formula  space group  system  method  remark  result  experimental value
Ba2ZrSnO6  P4/mmm  -  PBE  -  me* 0.30 m0  -
ScLu2AlO6  R3  -  PBE  -  atomic volume 11.6 Å^3/atom  -
Co4HfZrSi4  P4/mmm  -  PBEsol  -  DOS within ~0.2 eV of EF 0.514 states/eV per atom  -
InGaAl2N4  Pm  -  HSE06@PBE  -  calculated band gap Eg 2.86 eV  -
Cd2AsCl  R-3m  -  r2SCAN  -  DOS within ~0.2 eV of EF 0.179 states/eV per atom; mean carrier speed at the Fermi energy 5.202 10⁵ m/s  -
CaIrO3-type Ga2O3  Cmcm  -  PBE+D3  -  calculated min. direct gap 1.500 eV  Ga2O3 (β, C2/m): smallest direct gap 4.9 eV (ARPES)
Y2CoGa8  P4/mmm  +2% strain along the [001] axis, no transverse cell relaxation  PBE  -  DOS within ~0.4 eV of EF 0.372 states/eV per atom; strain energy per atom 3.231 meV/atom; longitudinal stress in uniaxial tension (+) or compression (−) 2.757 GPa  -
VCrB7C  Pm  ε_biax = +1.5% in the (001) plane  AM05  -  DOS within ~0.2 eV of EF 0.129 states/eV per atom; strain energy per atom 6.450 meV/atom; mean in-plane stress (negative in compression) 9.361 GPa  -
LiBiGe2O6  P4/mmm  -  PBE  -  atomic volume 10.9 Å^3/atom  -
Al3As2Sb  P3m1  -  SevenNet-l3i5 (machine-learned potential)  -  atomic volume 25.7 Å^3/atom  -
L12 HfAl3  Pm-3m  -  PBE  doubtful  mean carrier speed at the Fermi energy 7.619 10⁵ m/s  -
PbGeCS  P3m1  -  LDA  -  atomic volume 18.0 Å^3/atom  -
Pd2Co3  I4/mmm  -  SevenNet-0 (machine-learned potential)  without LO-TO splitting  highest optical phonon frequency at Γ 240 cm^-1  -
Ni  Fd-3m  -  LDA  doubtful  net magnetic moment μ 0.33 μ_B/atom  Ni (Fm-3m): saturation moment per atom 0.606 μB (at absolute zero)
WMoO6  Imma  +1.5% uniaxial strain along [010]  PBEsol  -  strain energy per atom 4.237 meV/atom; longitudinal stress in uniaxial tension (+) or compression (−) 6.903 GPa  -
WMoS2Se2  P3m1  at p = 1 GPa  GFN1-xTB (tight binding)  -  me* 1.18 m0  -
FeAsCl  Pmn21  at p = 7.5 GPa  PBEsol  -  lowest zone-centre optic mode frequency (negative when imaginary) 149.0 cm^-1  -
ZnSiO3  Cm  -  PBEsol  doubtful  hole eff. mass (directional harmonic avg.) 1.438 m0  -
GeSc2S2Te2  -  freestanding sheet, ε_biax = -1% in plane  HSE06  doubtful  work function 5.31 eV  -
α-SnO  -  ε_biax = -0.75% in the (001) plane  PBE+D3(BJ)  -  cell length a 3.809 Å; unit-cell parameter c 4.779 Å; volumetric mass density 6.453 g/cc; average nearest-neighbor distance ⟨dNN⟩ 2.234 Å; shortest Sn nearest-neighbour distance 2.234 Å; largest Sn–ligand distance in the first coordination shell 2.234 Å  unstrained SnO (tetragonal, P4/nmm): a = 3.8, c = 4.84 Å, density 6.446 g/cm³ (273 K)
MgZnSe2  R-3m  -2% [0001] uniaxial strain  PBE  -  strain energy per atom 2.738 meV/atom; longitudinal stress in uniaxial tension (+) or compression (−) -2.121 GPa  -
SiO2  I41/amd  -  optB88-vdW  doubtful  hole eff. mass (directional harmonic avg.) 2.497 m0  -
RuB2  Pmmn  -1% uniaxial strain along [001]  MACE-MPA-0 (machine-learned potential)  -  atomic volume 8.9 Å^3/atom  unstrained RuB2 (Pmmn): volume 8.97 Å³/atom (diffraction)
MgNb2O6  Cmmm  -  LDA  -  calculated min. direct gap 2.092 eV  MgNb2O6 (Pbcn): optical gap 4.2 eV (single crystal, 15 K, optical absorption edge)